{"compound": "Na2Sb2SeS3", "space_group": "C2/m", "method": "r2SCAN+D3(BJ)", "remark": "doubtful: it includes the strain energy of another functional's geometry", "formation energy [eV/atom]": -0.80}
{"compound": "orthorhombic As₃Be₂CsMg₂", "space_group": "Pmmm", "method": "SevenNet-l3i5 (machine-learned potential)", "formation energy [eV/atom]": -0.34}
{"compound": "monoclinic Al₂AsGa₂N₂P", "space_group": "Cm", "method": "MACE-MPA-0 (machine-learned potential)", "remark": "doubtful: it relaxed to a cell whose proportions differ from the given one's by over 8%", "formation energy [eV/atom]": -0.48}
{"compound": "monoclinic Au₂Nb₃V", "space_group": "C2/m", "method": "HSE06 hybrid DFT", "remark": "doubtful: it includes the strain energy of another functional's geometry", "formation energy [eV/atom]": -0.11}
{"compound": "triclinic C₄H₄GaI₃N₂", "space_group": "P1̄", "method": "DFT-LDA", "remark": "doubtful: it includes the strain energy of another functional's geometry", "formation energy [eV/atom]": -0.29}
{"compound": "rhombohedral Pb₄S₂Se₃Sn", "space_group": "R3m", "method": "r2SCAN meta-GGA", "formation energy [eV/atom]": -0.62}
{"compound": "Hf2NbIn", "space_group": "Cmcm", "method": "PET-OMat-S (machine-learned potential)", "formation energy [eV/atom]": -0.12}
{"compound": "trigonal MoNb₂O₆", "space_group": "P3̄1m", "system": "P3̄1m ordering, 33% unlike pairs", "method": "optB88-vdW", "remark": "doubtful: it includes the strain energy of another functional's geometry", "formation energy [eV/atom]": -2.70}
{"compound": "trigonal Ba₂O₃Zn", "space_group": "P3̄m1", "method": "HSE06 hybrid DFT", "formation energy [eV/atom]": -1.98}
{"compound": "CaIrO3-type GeMgO₃", "method": "MACE-MPA-0 (machine-learned potential)", "formation energy [eV/atom]": -2.14, "experiment": "GeMgO3 (phase not stated): formation enthalpy -1208.3 kJ/mol, or -2.5046 eV/atom (298 K)"}
{"compound": "triclinic AlGa₂Te₄", "space_group": "P1", "method": "WC", "remark": "doubtful: it includes the strain energy of another functional's geometry", "formation energy [eV/atom]": -0.25}
{"compound": "monoclinic AlAsIn₆P₂Sb₄", "space_group": "Cm", "method": "PET-MAD-S 1.6 (machine-learned potential)", "formation energy [eV/atom]": -0.28}
{"compound": "trigonal Al₂CaCu₂Mg", "space_group": "P3̄m1", "method": "DFT-LDA", "remark": "doubtful: it includes the strain energy of another functional's geometry", "formation energy [eV/atom]": -0.20}
{"compound": "cubic Al₃Pu", "method": "OFR2", "formation energy [eV/atom]": -0.43, "experiment": "Al3Pu (9-layer polytype, R-3m): formation enthalpy -180.7 kJ/mol, or -0.4683 eV/atom (solution calorimetry)"}
{"compound": "tetragonal HgTe", "space_group": "P4₂/mnm", "method": "AM05", "remark": "doubtful: it includes the strain energy of another functional's geometry", "formation energy [eV/atom]": -0.14, "experiment": "HgTe (F-43m): formation enthalpy -33.9 kJ/mol (298 K)"}
{"compound": "cubic Co₆MoTi", "space_group": "Fm3̄m", "method": "DFT-LDA", "formation energy [eV/atom]": -0.27}
{"compound": "NdGa2Sb", "space_group": "P4/mmm", "method": "r2SCAN meta-GGA", "formation energy [eV/atom]": -0.56}
{"compound": "orthorhombic FeO₄Pt", "space_group": "Imm2", "method": "HSE06 hybrid DFT", "formation energy [eV/atom]": -0.81}
{"compound": "monoclinic C₂Gd", "space_group": "C2/c", "method": "HSE06 hybrid DFT", "formation energy [eV/atom]": -0.22, "experiment": "C2Gd (I4/mmm): formation enthalpy -25 kcal/mol (298 K)"}
{"compound": "tetragonal AuFe₄Hf₅", "space_group": "P4/mmm", "method": "r2SCAN meta-GGA", "formation energy [eV/atom]": -0.18}
{"compound": "trigonal ordered CdSe₀.₅Te₀.₅", "space_group": "P3m1", "method": "r2SCAN+rVV10", "formation energy [eV/atom]": -0.60}
{"compound": "rhombohedral CIn₂Sc₂", "space_group": "R3̄m", "method": "PET-OMAD-S (machine-learned potential)", "formation energy [eV/atom]": -0.48}
{"compound": "Ba4SbTe2F", "space_group": "I4/mmm", "method": "DFT-LDA", "remark": "doubtful: it includes the strain energy of another functional's geometry", "formation energy [eV/atom]": -1.79}
{"compound": "tetragonal ordered Hf₀.₅Ti₀.₅IrCoGa", "space_group": "P4̄m2", "method": "r2SCAN meta-GGA", "formation energy [eV/atom]": -0.71}
{"compound": "orthorhombic ordered Cd₀.₅Hg₀.₂₅Zn₀.₂₅Se₀.₂₅Te₀.₇₅", "space_group": "Pmm2", "method": "r2SCAN meta-GGA", "formation energy [eV/atom]": -0.50}
{"compound": "monoclinic O₇SrTi₂Zr", "space_group": "C2", "method": "r2SCAN meta-GGA", "formation energy [eV/atom]": -3.47}
{"compound": "triclinic Cd₂Pb₂Se₅Sn", "space_group": "P1̄", "system": "P1̄ ordering, 50% unlike pairs", "method": "MACE-MPA-0 (machine-learned potential)", "formation energy [eV/atom]": -0.51}
{"compound": "monoclinic Al₃Ga₃N₇Sc", "space_group": "Cm", "method": "r2SCAN meta-GGA", "formation energy [eV/atom]": -1.23}
{"compound": "trigonal Ag₂P₄Sr₃Zn₂", "space_group": "P3̄m1", "method": "vdW-DF-cx", "remark": "doubtful: it includes the strain energy of another functional's geometry", "formation energy [eV/atom]": -0.77}
{"compound": "tetragonal FLiSeSr", "space_group": "P4/nmm", "method": "HSE06 hybrid DFT", "formation energy [eV/atom]": -2.63}
{"compound": "rhombohedral AlB₂Ga₂P₅", "space_group": "R3m", "system": "R3m ordering, 29% unlike pairs", "method": "r2SCAN meta-GGA", "formation energy [eV/atom]": -0.29}
{"compound": "hexagonal Ga₂In₃Lu₃Ni", "space_group": "P6̄2m", "method": "r2SCAN meta-GGA", "formation energy [eV/atom]": -0.63}